Within PBE+D3(BJ), palladium thiophosphate (Pd3P2S8) [P-3m1] (-3% strain applied along the [1-100] axis) (remark: without LO-TO splitting) is found to have a highest-frequency Γ mode without LO–TO splitting of 701 cm^-1. Experiment gives unstrained Pd3P2S8 (P-3m1) a highest zone-centre phonon of 720 cm⁻¹ (Raman).

Within PBEsol, anatase-type SnO2 [I41/amd] (remark: without LO-TO splitting) is found to have a highest-frequency Γ mode without LO–TO splitting of 724 cm^-1. When SnO2 (rutile, P42/mnm) is measured, the highest zone-centre phonon is 776 cm⁻¹ (single crystal, B2g, Raman).

SnGeSe2 [Pmc21] (-4.5% uniaxial strain along [100]) was studied in r²SCAN+rVV10 (remark: without LO-TO splitting), where its highest-frequency Γ mode without LO–TO splitting equals 229 cm^-1.

GeSi9 [Imm2] was studied in PET-OMAD-S (machine-learned potential) (remark: without LO-TO splitting), where its highest-frequency Γ mode without LO–TO splitting equals 500 cm^-1.

Within PET-OMat-S (machine-learned potential), rock-salt TiN [Fm-3m] (+1.5% uniaxial strain along [001]) (remark: without LO-TO splitting) is found to have a highest-frequency Γ mode without LO–TO splitting of 493 cm^-1.

NbTaO5 [Pm] (under biaxial strain of +2.4% in the (001) plane) was studied in PBEsol (remark: without LO-TO splitting), where its highest-frequency Γ mode without LO–TO splitting equals 820 cm^-1.

Within MACE-MPA-0 (machine-learned potential), Ga2Nb3Ta3 [Pmm2] (remark: without LO-TO splitting) is found to have a highest-frequency Γ mode without LO–TO splitting of 116 cm^-1.

Within MACE-MPA-0 (machine-learned potential), GaAgPtLi [F-43m] (remark: without LO-TO splitting) is found to have a highest-frequency Γ mode without LO–TO splitting of 317 cm^-1.

A15 Zr3Au [Pm-3n] was studied in SevenNet-0 (machine-learned potential) (remark: without LO-TO splitting), where its highest-frequency Γ mode without LO–TO splitting equals 148 cm^-1.

AlFeN2O8 [C2] was studied in SevenNet-l3i5 (machine-learned potential) (remark: without LO-TO splitting), where its highest-frequency Γ mode without LO–TO splitting equals 1035 cm^-1.

Within MACE-MPA-0 (machine-learned potential), SnTi2Ca3O9 [Amm2] (remark: without LO-TO splitting) is found to have a highest-frequency Γ mode without LO–TO splitting of 836 cm^-1.

Within PBE, B2NP [R3m] (under biaxial strain of -1% in the (0001) plane) (remark: without LO-TO splitting) is found to have a highest-frequency Γ mode without LO–TO splitting of 978 cm^-1.